{"formula": "PtNiCuAl2", "sg": "P3m1", "case": "neutral Al vacancy (next to 3 Al, 3 Cu, 2 Ni and 3 Pt), 30-atom cell, from the pure elements", "xc": "SevenNet-l3i5 (machine-learned potential)", "formation enthalpy [eV]": 3.16}
{"formula": "indium gallium nitride InGa₃N₄", "sg": "P3m1", "measured": "InGa3N4 (alloy, P63mc): band gap 2.55 eV (film, 105 nm, 295 K, optical transmission)", "xc": "PBEsol0", "calculated max. energy gap near EF [eV]": 2.611, "calculated energy of the lowest unoccupied state relative to the highest occupied state [eV]": 2.611}
{"formula": "Ga2 In4 Se5 Te1", "sg": "Cm", "xc": "r2SCAN+D3(BJ)", "hole effective mass (harmonic mean over directions) [m₀]": 0.238}
{"formula": "tantalum selenide TaSe₂", "sg": "P6₃/mmc", "case": "isolated sheet, N = 2 layers", "xc": "PBE+D3(BJ)", "cleavage energy Ecl [J m⁻²]": 0.57}
{"formula": "niobium arsenide NbAs₂", "sg": "C2/m", "case": "(010) surface plane, film 5.1 angstroms in thickness", "xc": "DFT (PBE)", "γ_surf [J m⁻²]": 1.58}
{"formula": "Na", "sg": "Pm-3n", "case": "(001) surface plane, film 14.1 angstroms in thickness", "xc": "PW91", "electronic DOS in a window of about ±0.2 eV centered on the Fermi energy [states/eV per atom]": 0.501}
{"formula": "intermetallic RuCoAl₂", "sg": "P4/mmm", "case": "(110) surface plane, film 8.2 angstroms in thickness", "xc": "WC", "electronic DOS in a window of about ±0.2 eV centered on the Fermi energy [states/eV per atom]": 0.927}
{"formula": "cadmium zinc telluride CdZnTe₂", "sg": "P3m1", "xc": "r2SCAN meta-GGA", "cell parameter a [angstrom]": 4.459, "unit cell dimension c [angstrom]": 7.393, "ρ [g cm⁻³]": 5.647, "avg. NN distance rNN [angstrom]": 2.701, "shortest nearest-neighbor distance [angstrom]": 2.652}
{"formula": "stage-2 LiC₁₂", "case": "isolated sheet, N = 2 layers", "xc": "PBE+D3(BJ)", "DOS(EF) [states/eV per atom]": 0.135}
{"formula": "C1 Si9 Sn2", "sg": "P3", "xc": "r2SCAN meta-GGA", "remark": "doubtful: it includes the strain energy of another functional's geometry", "alloy formation enthalpy from the P3 parent compounds SnSi₃ and CSi₃ [meV per atom]": 27.91}
{"formula": "Hf2ZrSi3N8", "sg": "P1", "xc": "DFT (PBEsol)", "calculated energy band gap [eV]": 2.60}
{"formula": "hafnium tantalum niobium nitride Hf₂Ta₃NbN₆", "sg": "P-6m2", "case": "Ti(Nb), site fraction 1/4", "xc": "DFT (PBEsol)", "cell parameter a [angstrom]": 2.993, "unit cell dimension c [angstrom]": 16.53, "mean dopant–neighbour distance over the 6 closest atoms [angstrom]": 2.170, "relative change in volume per atom [%]": -0.400}
{"formula": "Bi1 Sb1 Te3", "sg": "Cm", "case": "isolated sheet, N = 2 layers", "xc": "PBE+D3(BJ)", "E_vac − E_VBM [eV]": 4.78}
{"formula": "LaYTe6", "sg": "Amm2", "xc": "PBE+D3(BJ)", "cell parameter a [angstrom]": 4.329, "unit-cell parameter b [angstrom]": 4.327, "unit cell dimension c [angstrom]": 25.67, "ρ [g cm⁻³]": 6.860, "avg. NN distance rNN [angstrom]": 3.128, "average layer spacing d_avg [angstrom]": 12.84}
{"formula": "strontium copper antimonide SrCu₂Sb₂", "sg": "P4/nmm", "measured": "a = 4.516, c = 10.901 Å (CaBe2Ge2-type tetragonal, 300 K, powder XRD)", "xc": "r2SCAN meta-GGA", "cell parameter a [angstrom]": 4.566, "unit cell dimension c [angstrom]": 10.76, "ρ [g cm⁻³]": 6.788, "avg. NN distance rNN [angstrom]": 2.783, "shortest nearest-neighbor distance [angstrom]": 2.568}
{"formula": "vanadium tungsten niobium sulfide VW₂NbS₈", "sg": "Pmm2", "case": "As(S) (next to 2 Nb and 1 W), 12.5% As-doped", "xc": "optB88-vdW", "cell spin magnetic moment [Bohr magnetons]": 0.001}
{"formula": "BiSb3Se3Te3", "sg": "Cm", "case": "(010) surface, 8.3 Å film", "xc": "HSEsol", "CBM depth below vacuum [eV]": 3.98}
{"formula": "intermetallic Nb₂RuPt", "sg": "P4/mmm", "case": "(110) surface plane, film 8.1 angstroms in thickness", "xc": "DFT-LDA", "workfunction [eV]": 4.40}
{"formula": "C3 Ge1 Si3 Sn1", "sg": "P3m1", "case": "Ga(Ge), site fraction 1/4", "xc": "TPSS", "remark": "doubtful: it includes the strain energy of another functional's geometry", "substitution energy [eV]": -0.34}
{"formula": "tantalum niobium carbide TaNbC₂", "sg": "P4/mmm", "case": "(110) surface plane, film 6.7 angstroms in thickness", "xc": "DFT (PBEsol)", "γ_surf [J m⁻²]": 1.78}
{"formula": "gallium aluminum oxide GaAlO₃", "sg": "R-3", "case": "v(Ga)×, supercell size: 40 atoms", "xc": "r2SCAN meta-GGA", "cell spin magnetic moment [Bohr magnetons]": 3, "largest on-site spin moment [Bohr magnetons]": 0.585}
{"formula": "Ge1 Mo1 Si1", "sg": "I4mm", "case": "(100) surface plane, film 6.6 angstroms in thickness", "xc": "DFT (PBE)", "γ_surf [J m⁻²]": 2.24}
{"formula": "intermetallic ZrAg", "sg": "R-3m", "case": "Hf(Zr), site fraction 1/16", "xc": "r2SCAN meta-GGA", "substitution energy [eV]": 0.15}
{"formula": "Hg6 Se5 Te1", "sg": "P3m1", "case": "v(Hg)× (site 3 of 6), 36-atom cell, chemical potentials of the pure elements", "xc": "PBE+D3(BJ)", "remark": "doubtful: it includes the strain energy of another functional's geometry", "formation enthalpy [eV]": 1.74}
{"formula": "intermetallic AgAl", "sg": "R-3m", "case": "(11-20) surface plane, film 10.2 angstroms in thickness", "xc": "DFT (PBE)", "calculated energy band gap [eV]": 0.00}
{"formula": "Ge1 O4 Si1", "sg": "P-42₁m", "case": "(100) surface plane, film 6.5 angstroms in thickness", "xc": "HSE06@PBE", "CBM depth below vacuum [eV]": 4.98}
{"formula": "cesium calcium hydride CsCaH₃", "sg": "R-3m", "case": "v(H)×, -1% biaxial strain in the (111) plane of the ordered structure, 45-atom supercell", "xc": "DFT-LDA", "cell spin magnetic moment [Bohr magnetons]": 1, "largest on-site spin moment [Bohr magnetons]": 0.032}
{"formula": "MoMn2Si", "sg": "Fm-3m", "xc": "DFT-LDA", "remark": "doubtful", "electronic DOS in a window of about ±0.4 eV centered on the Fermi energy [states/eV per atom]": 0.496}
{"formula": "intermetallic Pt₃Cd", "sg": "Pm-3m", "case": "(111) surface plane, film 9.2 angstroms in thickness", "xc": "r2SCAN meta-GGA", "γ_surf [J m⁻²]": 1.35}
{"formula": "A15 Ti3Ir", "sg": "Pm-3n", "case": "Hf substituting for Ti, 16.7% Hf", "xc": "DFT (PBE)", "electronic DOS in a window of about ±0.4 eV centered on the Fermi energy [states/eV per atom]": 1.220}
{"formula": "fluorite CdF₂", "case": "(110) surface plane, film 15.2 angstroms in thickness", "measured": "CdF2 (Fm-3m): ionisation energy 11.7 eV (photoemission threshold, UPS)", "xc": "DFT (PBEsol)", "E_vac − E_VBM [eV]": 7.37}
{"formula": "KCoMnAs2", "sg": "I-4m2", "case": "(100) surface, 5.7 Å film", "xc": "DFT (PBEsol)", "γ_surf [J m⁻²]": 1.07}